When N3Ti4 (I4/mmm) is calculated with PBEsol, the density of states within about 0.2 eV of the Fermi energy is 0.528 states/eV per atom, the Hill shear modulus is 131.5 GPa, the modulus of elasticity (Hill average) is 335.6 GPa, the elastic stiffness constant C11 is 426.3 GPa, the elastic stiffness constant C12 is 203.3 GPa and the elastic stiffness constant C13 is 132.7 GPa.
We ran Stillinger-Weber (force field) on 15R-zinc sulfide (R3m) (+0.8% biaxial strain in the (0001) plane) and found that its mean atomic volume is 19.9 Å^3/atom. As measured, unstrained ZnS (15-layer polytype, R3m) has a volume of 19.85 Å³/atom (diffraction).